At the DFT-HSE06 level, orthorhombic W2Ta in Cmcm, no. 63 shows a theoretical band gap of 0.0 eV.

At the HISS level, tetragonal Ag4SnSb in P4mm, no. 99 shows a volume of 21 Å³ per atom.

According to DFT-PBEsol, rhombohedral Mg2AlGa3O8 in R-3m, no. 166 (applied [11-20]–[1-100] shear of +1.5%) has an energy relative to the unstrained cell of 0.673 meV/atom and a shear stress of 1.408 GPa.

According to revM11, cubic CsRbZnS in F-43m, no. 216 has a theoretical smallest direct gap of 7.460 eV.

According to rVV10, monoclinic AsTe2 in C2/m, no. 12 (in the SbTe2 lattice) has a lowest optical phonon at the zone centre (negative if imaginary) of -84.30 cm⁻¹.

According to HISS, rhombohedral PbSc2RuO6 in R3, no. 146 has a volume of 13 Å³ per atom.

According to rVV10, As3PTe6 in Pm has a bulk modulus of 31 GPa.

At the DFT-r2SCAN level, rhombohedral LiBiS2 in R-3m, no. 166 (+1.5% biaxial strain parallel to (0001), zero out-of-plane strain) shows an energy relative to the unstrained cell of 3.637 meV/atom and a mean in-plane stress, positive in tension of 1.843 GPa.

At the DFT (LDA) level, PbSi4C in Imm2 (-3.6% uniaxial strain along [010], other dimensions held) (remark: doubtful) shows an energy relative to the unstrained cell of 13.77 meV/atom.

At the DFT-r2SCAN level, hexagonal YAuO2 in P6_3/mmc, no. 194 (remark: without LO-TO splitting) shows a top optical phonon of 682 cm⁻¹.

According to DFT (LDA), tetragonal Ti4S5 in I4/m, no. 87 has a density of states within about 0.2 eV of the Fermi level of 0.660 states/eV per atom.

According to LAK, tetragonal Ni5AlAs in P4/mmm, no. 123 has a volume of 12 Å³ per atom.

According to DFT-r2SCAN, orthorhombic Bi2GeO5 in Cmc2_1, no. 36 has a static permittivity of 33.

In the lab, unstrained MnAu2 (I4/mmm) shows an ordered moment of 3.6 μB (powder, for Mn, 0 K, neutron diffraction). According to PBEsol+SOC, MnAu2 in I4/mmm (on the lattice of TiAu2) has a density of states within about 0.2 eV of the Fermi level of 0.340 states/eV per atom, a largest spin moment on one atom of 3.832 μB and a largest orbital moment on one atom, in size of 0.015 μB.

According to DFT-HSE06, orthorhombic BaMg2Cu2 in Fmmm, no. 69 has a volume of 24 Å³ per atom.

At the vdW-DF2 level, trigonal CaAg2Se2 in P-3m1, no. 164 shows a hole mass (harmonic mean over directions) of 0.205 m_e, a shear modulus (Hill average) of 17.90 GPa, a Young's modulus (Hill average) of 47.30 GPa, an elastic constant C11 of 68.09 GPa and an elastic constant C12 of 33.13 GPa.